Hf5 Mo1 Ru4 (P4/mmm) by HISS => calculated bandgap 0.00 eV
Ir3 Rh1 V12 (Fm3̄) by r2SCAN meta-GGA => calculated bandgap 0.00 eV
C2 Cr1 Mo2 (C2/m) by r2SCAN+rVV10 => calculated bandgap 0.00 eV
Ba2 In1 Sr1(100) surface (I4̄), film 14.1 angstroms in thickness by DFT (PBEsol) => calculated bandgap 0.00 eV
Au1 Ge2 In3 Yb3(101̄0) surface (P6̄2m), film 18.9 angstroms in thickness by HSE06 hybrid DFT => calculated bandgap 0.00 eV [measured: bulk Au1 Ge2 In3 Yb3 (P-62m): band gap 0 eV (metallic, no gap)]
ordered W₀.₅Mo₀.₅S₀.₅Se₁.₅ (P2₁/m) by rev-vdW-DF2 => calculated bandgap 0.83 eV
ordered Zr₀.₅Ti₀.₅O₂(100) surface (P4̄2₁m), film 11.8 angstroms in thickness by HSE06 hybrid DFT => calculated bandgap 4.26 eV [measured: bulk Zr0.5Ti0.5O2 (alloy, Pbcn): band gap 3.65 eV (diffuse reflectance at room temperature)]
Mo2 V1 (P2₁/m) by HISS => calculated bandgap 0.00 eV
Ag1 Cd1 P1 S4 (C2) by DFT-LDA => calculated bandgap 1.90 eV
CrPd4 (I4/m), (110) surface, 8.6 Å film by HISS (remark: not the ground state) => calculated bandgap 0.00 eV
Ag2 Ge1 Hg1 S3 Te1(010) surface (Cm), film 4.0 angstroms in thickness by WC => calculated bandgap 1.66 eV
As2 Se3 (C2/m), nanosheet, 1L nanosheet by PBEsol+D3(BJ) => calculated bandgap 0.67 eV [measured: bulk As2 Se3 (amorphous): optical gap 1.73 eV (optical absorption and reflectivity)]
Ni1 Y2 Zn1, thin (110)-oriented layer, about 10 Å thick, with copper in place of the outermost yttrium by HSE06 hybrid DFT => calculated bandgap 0.00 eV
Cl1 K1 Mo1 O5 P1(100) surface (P4/nmm), film 12.9 angstroms in thickness by HSE06 hybrid DFT => calculated bandgap 2.71 eV
Ba1 Sn2 Te3 (C2/m) by HSE06 hybrid DFT => calculated bandgap 1.16 eV
Ca3 Ge2 In3 Ir1 (P6̄2m) by DFT (PBEsol) => calculated bandgap 0.00 eV
Al2 Ni2 Pt1 Ru1(110) surface (P4mm), film 9.9 angstroms in thickness by HSE06 hybrid DFT => calculated bandgap 0.00 eV
ZrNbNiP (P21/m), (010) surface, 3.6 Å film by r2SCAN+rVV10 => calculated bandgap 0.00 eV
In1 Ir2 Ti1(110) surface (P4/mmm), film 10.5 angstroms in thickness by r2SCAN meta-GGA => calculated bandgap 0.00 eV
Al2 Ni1 Sr1(001) surface (Cmcm), film 10.7 angstroms in thickness by HISS => calculated bandgap 0.00 eV
ordered In₀.₆Ga₀.₄P₀.₈Sb₀.₂(112̄0) surface (R3m), film 4.1 angstroms in thickness by N12-SX => calculated bandgap 2.32 eV
Au1 Ru1 Ta1(110) surface (I4mm), film 4.7 angstroms in thickness by r2SCAN meta-GGA => calculated bandgap 0.00 eV
ordered In₀.₅Al₀.₅Se(100) surface (P1̄), film 14.8 angstroms in thickness by HSE06 hybrid DFT => calculated bandgap 1.44 eV
Ca2GaSi (Amm2), (010) surface, 8.8 Å film by r2SCAN meta-GGA => calculated bandgap 0.00 eV
Au1 C2 K1 (P4₂/mmc) by HSE06 hybrid DFT => calculated bandgap 3.14 eV
Pb4 S5 Sn1(100) surface (I4/m), film 13.9 angstroms in thickness by HSE06 hybrid DFT => calculated bandgap 0.70 eV [measured: bulk Pb0.8Sn0.2S (alloy, Pnma): band gap 1.22 eV (295 K, diffuse reflectance)]
Ga1 Ni1 Zr4(100) surface (I422), film 13.3 angstroms in thickness by r2SCAN meta-GGA => calculated bandgap 0.00 eV
Ag2 In1 Y3(101) surface (P4/mmm), film 6.8 angstroms in thickness by HSE06 hybrid DFT => calculated bandgap 0.00 eV
C2 Cu1 Ga1 Nb4(112̄0) surface (P6̄m2), film 6.2 angstroms in thickness by HSE12s => calculated bandgap 0.00 eV
TaW6, (10-10) film, about 10 Å thick ({541} on the underlying cubic axes), with Nb for the outermost W by HISS => calculated bandgap 0.00 eV
ordered Sr₁.₅Ca₀.₅AuP (Cm) by GW (G0W0@HSE06) => calculated bandgap 1.18 eV
Na3Ba3PBi2 (P-62m) by GW (G0W0@r2SCAN) => calculated bandgap 1.15 eV